First-principles data

## trigonal LaGdO$_2$Se (#156), lattice fixed to that of LaGdO$_2$S
LDA results
largest spin moment on one atom: 6.872 μB

## sinoite (Si$_2$N$_2$O), pressure: 16 GPa
GGA-PBEsol results
lowest optical phonon at the zone centre (negative if imaginary): 211.7 cm⁻¹

## orthorhombic GaAlN$_2$ (#26)
GGA-PBEsol results
lattice constant a: 3.148 Å
lattice constant b: 5.441 Å
lattice constant c: 5.097 Å
density: 4.745 g/cm³
mean distance to the nearest neighbour: 1.905 Å

## Sn4SSe7 (Pm)
PBE+D3(BJ) results
mean distance from the Sn site to its 6 nearest neighbours: 2.901 Å

## trigonal ScBP$_2$ (#164), uniaxial strain ∥ [0001]: +0.75%
PBE+D3(BJ) results
mean transverse strain: -0.147 %

## LaGaO3 (C2/m)
GGA-PBEsol results
formation energy: -2.68 eV per atom

## zinc-blende TaC
PET-MAD-S 1.6 (machine-learned potential) results
formation energy: -0.24 eV per atom
experimental value: TaC (fcc, Fm-3m): formation enthalpy = -150.7 kJ/mol (298 K)

## orthorhombic WTaIrPt (#25)
GGA-PBE results
volume: 15.8 Å³ per atom

## β-Y2Si2O7 (C2/m), +2.25% shear strain between [010] and [100]
r²SCAN results
remark: doubtful: it includes the strain energy of another functional's geometry
energy relative to the unstrained cell: 1.123 meV/atom

## 3R-MoS$_2$, +0.75% [0001]/[11-20] shear strain
PBE+D3(BJ) results
hole mass (harmonic mean over directions): 0.686 m_e
energy relative to the unstrained cell: 0.070 meV/atom
shear stress: 0.172 GPa
experimental value: unstrained MoS2 (2H, P63/mmc): hole mass = 0.8 m_e (in the basal plane, 20 K, ARPES)

## PbCdS2O6 (Pm), +2% uniaxial strain along [001]
PET-OMAD-S (machine-learned potential) results
volume: 13.6 Å³ per atom

## trigonal AgCu$_2$Al (#156), pressure: 5 GPa
GGA-PBEsol results
density of states within about 0.4 eV of the Fermi level: 0.256 states/eV per atom

## GaFeO3 (R-3), -1.5% uniaxial strain along [1-100]
GGA-PBEsol results
net magnetic moment: 0.00 μB per atom
experimental value: unstrained GaFeO3 (orthorhombic Pc2_1n, Pna21): saturation moment per atom = 0.09 μB (ceramic, 5 K, vibrating sample magnetometry)

## trigonal Mg$_3$Zn$_2$CdS$_3$Se$_3$ (#157), uniaxial strain ∥ [0001]: -2.4%
GGA-PBEsol results
lattice constant a: 7.081 Å
lattice constant c: 6.398 Å
density: 3.880 g/cm³
mean distance to the nearest neighbour: 2.404 Å
shortest distance from Se to its first shell of neighbours: 2.436 Å
longest distance from Se to its first shell of neighbours: 2.620 Å

## L10 PtPd (#123), -1.5% biaxial strain parallel to (001), zero out-of-plane strain
GGA-PBEsol results
lowest optical phonon at the zone centre (negative if imaginary): 157.6 cm⁻¹

## tetragonal W$_2$MoO$_9$ (#123), pressure: 2 GPa
LDA results
density of states within about 0.4 eV of the Fermi level: 0.230 states/eV per atom

## trigonal LuYO$_3$ (#156)
MACE-MPA-0 (machine-learned potential) results
remark: without LO-TO splitting
highest zone-center phonon frequency: 493 cm⁻¹

## monoclinic NbVGa$_6$ (#12)
PET-MAD-S 1.6 (machine-learned potential) results
bulk modulus: 116 GPa

## Cu3HgC (Pm-3m)
revPBE results
density of states within about 0.2 eV of the Fermi level: 0.309 states/eV per atom

## tetragonal NaMnBi (#129), (110) in-plane biaxial strain of +0.75%
vdW-DF-cx results
net magnetic moment: 0.00 μB per atom

## RuCu2 (Fm-3m)
GGA-PBE results
remark: doubtful
density of states within about 0.2 eV of the Fermi level: 0.655 states/eV per atom
mean Fermi velocity: 2.452 10⁵ m/s
spin polarisation near the Fermi level: -40.23 %

## trigonal VMoSe$_3$S (#156), pressure: 2 GPa
LDA results
density of states at the Fermi level: 0.605 states/eV per atom
spin polarisation near the Fermi level: -11.93 %
largest spin moment on one atom: 0.198 μB

## monoclinic CoNi$_3$Si$_4$ (#6), +4.5% biaxial strain parallel to (010), zero out-of-plane strain
GFN1-xTB (tight binding) results
energy relative to the unstrained cell: 39.10 meV/atom
mean in-plane stress, positive in tension: 9.430 GPa

## FeMg3S8 (R-3)
MACE-MPA-0 (machine-learned potential) results
bulk modulus: 70 GPa

## Al2AsSb (R3m), +3% shear strain between [1-100] and [0001]
LDA results
lowest optical phonon at the zone centre (negative if imaginary): 55.99 cm⁻¹

## LuIn2Si (P4/mmm)
GGA-PBEsol results
elastic constant C33: 100.9 GPa
elastic constant C44: 34.24 GPa
Poisson's ratio (Hill average): 0.313
longitudinal speed of sound in a polycrystal: 3.712 km/s
transverse speed of sound in a polycrystal: 1.937 km/s
elastic Debye temperature: 233.9 K

## SnCdSTe (R3m), on the lattice of SnGeSTe
LDA results
remark: doubtful
density of states within about 0.2 eV of the Fermi level: 0.131 states/eV per atom

## trigonal CaZn$_2$PSb (#156)
GGA-PBE results
formation energy: -0.54 eV per atom

## tetragonal Tc$_2$Al (#139), uniaxial strain ∥ [001]: -0.75%
GGA-PBEsol results
mean transverse strain: 0.270 %

## cubic Al$_4$N$_3$P (#215)
r²SCAN results
bulk modulus: 162 GPa

## PbHf4C3Ge2 (R3m), at 6 GPa
rev-vdW-DF2 results
volume: 18.6 Å³ per atom

## tetragonal SrCa$_6$Pb (#123)
SevenNet-0 (machine-learned potential) results
remark: without LO-TO splitting
highest zone-center phonon frequency: 155 cm⁻¹